DFT results

| compound | space group | method | remark | result | experimental value |
|---|---|---|---|---|---|
| pyrochlore Y2Mn2O7 | - | r2SCAN+rVV10 | - | max. atomic moment 2.57 μ_B; saturation magnetization 0.58 T; energy of the lowest non-ferromagnetic order relative to the ferromagnetic state 1 meV per magnetic atom | saturation moment per atom 0.4818 μB (powder, 5 K, magnetization versus field) |
| monoclinic Nb3VO8 | #8 | r2SCAN+U | - | max. atomic moment 1.92 μ_B; saturation magnetization 0.22 T; magnitude of the spin polarization at the Fermi level 48 %; energy of the lowest non-ferromagnetic order relative to the ferromagnetic state 7 meV per magnetic atom | - |
| orthorhombic CaCu2O3 | #59 | r2SCAN+rVV10 | - | max. atomic moment 0.51 μ_B; saturation magnetization 0.00 T; energy of the lowest non-ferromagnetic order relative to the ferromagnetic state -102 meV per magnetic atom | ordered moment 0.2 μB (orthorhombic pseudo-ladder, single crystal, for Cu, neutron diffraction) |
| orthorhombic Ti5Ge2Si2 | #64 | r2SCAN meta-GGA | the magnetic order is undecided | max. atomic moment 0.14 μ_B; saturation magnetization 0.07 T; magnitude of the spin polarization at the Fermi level 9 %; energy of the lowest non-ferromagnetic order relative to the ferromagnetic state 2 meV per magnetic atom | - |
| rhombohedral Li4Cu3Ni3Te2O16 | #155 | r2SCAN meta-GGA | the magnetic order is undecided | max. atomic moment 1.68 μ_B; saturation magnetization 0.28 T; magnitude of the spin polarization at the Fermi level 100 %; energy of the lowest non-ferromagnetic order relative to the ferromagnetic state -2 meV per magnetic atom | - |
| Zr16CoSi7 | I422 | r2SCAN meta-GGA | - | max. atomic moment 1.33 μ_B; saturation magnetization 0.00 T; magnitude of the spin polarization at the Fermi level 0.00 %; energy of the lowest non-ferromagnetic order relative to the ferromagnetic state -4 meV per magnetic atom | - |
| tavorite lithium vanadium fluorophosphate | - | HSE06 hybrid DFT | the magnetic order is undecided | max. atomic moment 1.55 μ_B; saturation magnetization 0.27 T; energy of the lowest non-ferromagnetic order relative to the ferromagnetic state 0.0 meV per magnetic atom | - |
| triclinic Ca3MgFe2(CO3)6 | #2 | r2SCAN+U | - | max. atomic moment 3.49 μ_B; saturation magnetization 0.00 T; energy of the lowest non-ferromagnetic order relative to the ferromagnetic state -2 meV per magnetic atom | - |
| FeSb3C8N8H20F24 | P1 | HSE06+D3 | the magnetic order is undecided | max. atomic moment 2.49 μ_B; saturation magnetization 0.05 T | - |
| L12 NiPt3 | - | r2SCAN meta-GGA | - | max. atomic moment 1.08 μ_B; saturation magnetization 0.00 T; magnitude of the spin polarization at the Fermi level 0.00 %; energy of the lowest non-ferromagnetic order relative to the ferromagnetic state -24 meV per magnetic atom | - |
| tetragonal MnBe2Si | #119 | r2SCAN meta-GGA | - | max. atomic moment 1.94 μ_B; saturation magnetization 0.00 T; magnitude of the spin polarization at the Fermi level 0.00 %; energy of the lowest non-ferromagnetic order relative to the ferromagnetic state -102 meV per magnetic atom | - |
| orthorhombic ordered Ta1.5Nb0.5Co | #74 | r2SCAN meta-GGA | the magnetic order is undecided | max. atomic moment 1.20 μ_B; saturation magnetization 0.00 T; magnitude of the spin polarization at the Fermi level 0.00 %; energy of the lowest non-ferromagnetic order relative to the ferromagnetic state 0.0 meV per magnetic atom | - |
| rhombohedral ZnNiAl4O8 | #160 | r2SCAN meta-GGA | - | max. atomic moment 1.61 μ_B; saturation magnetization 0.00 T; energy of the lowest non-ferromagnetic order relative to the ferromagnetic state -10 meV per magnetic atom | - |
| Mg5Ir3O12 | P-62m | r2SCAN meta-GGA | the magnetic order is undecided | max. atomic moment 0.74 μ_B; saturation magnetization 0.10 T; magnitude of the spin polarization at the Fermi level 46 %; energy of the lowest non-ferromagnetic order relative to the ferromagnetic state -8 meV per magnetic atom | - |
| hexagonal Y6CoBi2 | #189 | r2SCAN meta-GGA | - | max. atomic moment 1.34 μ_B; saturation magnetization 0.16 T; magnitude of the spin polarization at the Fermi level 35 % | - |
| orthorhombic NdFeO3 (neodymium orthoferrite) | #62 | r2SCAN meta-GGA | 4f moments left out | max. atomic moment 3.80 μ_B; saturation magnetization 0.00 T; energy of the lowest non-ferromagnetic order relative to the ferromagnetic state -300 meV per magnetic atom | ordered moment 4.57 μB (for Fe, 43 K, neutron powder diffraction), saturation magnetisation 0.0062 T (orthoferrite, weak net moment) |
| LaNiTeO6 | P312 | r2SCAN meta-GGA | the magnetic order is undecided | max. atomic moment 0.85 μ_B; saturation magnetization 0.10 T; energy of the lowest non-ferromagnetic order relative to the ferromagnetic state 0.0 meV per magnetic atom | - |
| cubic Ni2SnO4 | #227 | r2SCAN+U | - | max. atomic moment 1.70 μ_B; saturation magnetization 0.00 T; energy of the lowest non-ferromagnetic order relative to the ferromagnetic state -4 meV per magnetic atom | - |
| Zn3Mn2Ta4O16 | P1 | r2SCAN meta-GGA | - | max. atomic moment 3.26 μ_B; saturation magnetization 0.00 T; energy of the lowest non-ferromagnetic order relative to the ferromagnetic state -16 meV per magnetic atom | - |
| monoclinic Bi16Ni7TiO48 | #12 | r2SCAN+U | the magnetic order is undecided | max. atomic moment 1.70 μ_B; saturation magnetization 0.03 T; magnitude of the spin polarization at the Fermi level 1 %; energy of the lowest non-ferromagnetic order relative to the ferromagnetic state -12 meV per magnetic atom | - |
| monoclinic Sr2RuTaO6 | #12 | r2SCAN meta-GGA | - | max. atomic moment 0.61 μ_B; saturation magnetization 0.09 T; magnitude of the spin polarization at the Fermi level 100 %; energy of the lowest non-ferromagnetic order relative to the ferromagnetic state 40 meV per magnetic atom | - |
| monoclinic Ti2Si2O7 | #12 | r2SCAN meta-GGA | - | max. atomic moment 0.69 μ_B; saturation magnetization 0.00 T; energy of the lowest non-ferromagnetic order relative to the ferromagnetic state -3 meV per magnetic atom | - |
| cubic Fe31Si | #225 | r2SCAN meta-GGA | - | max. atomic moment 2.81 μ_B; saturation magnetization 2.51 T; magnitude of the spin polarization at the Fermi level 62 %; energy of the lowest non-ferromagnetic order relative to the ferromagnetic state 79 meV per magnetic atom | - |
| orthorhombic ErFeIr | #74 | r2SCAN meta-GGA | 4f moments left out | max. atomic moment 2.87 μ_B; saturation magnetization 0.62 T; magnitude of the spin polarization at the Fermi level 33 %; energy of the lowest non-ferromagnetic order relative to the ferromagnetic state 9 meV per magnetic atom | - |
| La4MgMo2O12 | R-3 | r2SCAN+U | - | max. atomic moment 0.53 μ_B; saturation magnetization 0.00 T; energy of the lowest non-ferromagnetic order relative to the ferromagnetic state -5 meV per magnetic atom | - |
| tetragonal Ca2MnPd7P3 | #119 | r2SCAN meta-GGA | the magnetic order is undecided | max. atomic moment 4.33 μ_B; saturation magnetization 0.00 T; magnitude of the spin polarization at the Fermi level 0.00 %; energy of the lowest non-ferromagnetic order relative to the ferromagnetic state -3 meV per magnetic atom | - |
| triclinic PuPS4 | #2 | r2SCAN+rVV10 | the magnetic order is undecided | max. atomic moment 4.74 μ_B; saturation magnetization 0.40 T; energy of the lowest non-ferromagnetic order relative to the ferromagnetic state 0.0 meV per magnetic atom | - |
| Ni3TeSe | P21/m | r2SCAN+rVV10 | - | max. atomic moment 0.56 μ_B; saturation magnetization 0.00 T; magnitude of the spin polarization at the Fermi level 0.00 %; energy of the lowest non-ferromagnetic order relative to the ferromagnetic state -5 meV per magnetic atom | - |
| L12 MnPt3 | Pm-3m | r2SCAN meta-GGA | - | max. atomic moment 4.06 μ_B; saturation magnetization 0.89 T; magnitude of the spin polarization at the Fermi level 22 %; energy of the lowest non-ferromagnetic order relative to the ferromagnetic state 29 meV per magnetic atom | ordered moment 3.6 μB (Cu3Au type, for Mn, 77 K, atomically ordered), saturation magnetisation 0.804 T (Cu3Au (L1_2) type, 80 K) |
| Ti4VSiSb2 | I4/mcm | r2SCAN+rVV10 | - | max. atomic moment 1.34 μ_B; saturation magnetization 0.00 T; magnitude of the spin polarization at the Fermi level 0.00 %; energy of the lowest non-ferromagnetic order relative to the ferromagnetic state -49 meV per magnetic atom | - |
| tetragonal MnSn2O6 | #136 | r2SCAN meta-GGA | - | max. atomic moment 2.55 μ_B; saturation magnetization 0.35 T; energy of the lowest non-ferromagnetic order relative to the ferromagnetic state 3 meV per magnetic atom | - |
| triclinic Zn7ReO8(O2)4 | #1 | r2SCAN meta-GGA | the magnetic order is undecided | max. atomic moment 0.58 μ_B; saturation magnetization 0.04 T | - |